When ilmenite NaBiO3 (#148) is calculated with BEEF-vdW, the lattice constant a is 5.695 Å and the lattice constant c is 16.269 Å. Measurements on it find a = 5.567, c = 15.989 Å (neutron powder diffraction).